Simulation summary

Within hybrid DFT (HSE06), orthorhombic GeSe is found to have a computed smallest valence-to-conduction band separation at the same k-point of 1.41 eV and a computed electronic band gap E$_{g}$ with SOC included of 1.08 eV. Measurements on GeSe (Pnma) find a smallest direct gap of 1.15 eV (single crystal, room-temperature absorption) and a band gap of 1.14 eV (orthorhombic, single crystal).

monoclinic CoNiO$_{2}$ (C2/m) was studied in DFT (r2SCAN), where its bulk elastic modulus equals 199 GPa.

V3Ni10Cu5Pb2 (P-4m2) was studied in DFT (r2SCAN), where its volume equals 13 A^3/atom.

rhombohedral Sc$_{2}$Pd$_{2}$Se$_{3}$(01$\bar{1}$8) surface (R$\bar{3}$m) was studied in DFT (r2SCAN), where its surface energy σ equals 0.3 J m⁻².

hexagonal CuCaP(11$\bar{2}$4) surface (P6$_{3}$/mmc) was studied in DFT (r2SCAN), where its surface energy σ equals 1.0 J m⁻².

Lu14Si14O47 (P1) was studied in DFT (r2SCAN), where its volume equals 13 A^3/atom.

The (20-21) surface of Ni6IrCu (P-6m2) was studied in DFT (r2SCAN), where its surface energy σ equals 2.2 J m⁻².

Within r2SCAN+rVV10, tetragonal BiOS (I4/mmm) is found to have a crystallographic density D$_{x}$ of 7.64 g/cm^3, an energy above the convex hull of competing phases of 81 meV per atom and a cohesive energy per atom of 3.75 eV atom⁻¹.